Benchmark for cubic antiperovskite Na3OCl

Volume
- calculated, MACE-MPA-0+D3(BJ) (machine-learned potential): 18.18 Å³/atom
- calculated, PET-MAD-S 1.6 (machine-learned potential): 17.74 Å³/atom
- calculated, r²SCAN: 17.82 Å³/atom
- calculated, HSE06+D3: 16.8 Å³/atom
- calculated, GGA-PBEsol: 18.01 Å³/atom
- calculated, HSE06: 18.03 Å³/atom
- calculated, AFQMC on the volume (with the RPA's size correction): 17.89 Å³/atom
- calculated, optB86b-vdW: 18.1 Å³/atom
- calculated, PBEsol+D3(BJ): 17.14 Å³/atom
- calculated, PET-OMAD-S (machine-learned potential): 18.07 Å³/atom
- calculated, PBE+D3: 18.11 Å³/atom
- calculated, GGA-PBE: 18.68 Å³/atom
- calculated, LDA: 16.88 Å³/atom
- calculated, r²SCAN+rVV10: 17.56 Å³/atom
- expt.: 18.18 Å³/atom (diffraction)

Lattice constant a
- calculated, LDA: 4.386 Å
- calculated, r²SCAN: 4.458 Å
- calculated, GGA-PBEsol: 4.482 Å
- calculated, GGA-PBE: 4.537 Å
- expt.: 4.492 Å (295 K, powder X-ray diffraction)
- expt.: 4.5 Å